Computed values

Calculations on ScPdIn (Cmcm) with SevenNet-0 (machine-learned potential) yield a volume of 19 Å³/atom. With SCAN+rVV10, we obtain for ScGaS3 (P21/m) a volume of 23 Å³/atom. With DFT-LDA, we obtain for ZrPd2Cd (Fm-3m) a volume of 17 Å³/atom. Calculations on Sn3Se4Te2 (P-3m1) with r²SCAN+rVV10 yield a volume of 28 Å³/atom. As measured, unstrained MoN (P63mc) has a volume of 10.01 Å³/atom (diffraction). With MS-PBEl, we obtain for molybdenum mononitride (MoN) (P63/mmc) (+1.2% (11-20) biaxial strain) a volume of 10 Å³/atom. With GGA-PBEsol, we obtain for CuPdAs (F-43m) a volume of 16 Å³/atom. With r²SCAN, we obtain for RhIn6 (P4/mmm) a volume of 24 Å³/atom. Calculations on LaCdGa2Al (I-4m2) with BEEF-vdW yield a volume of 22 Å³/atom.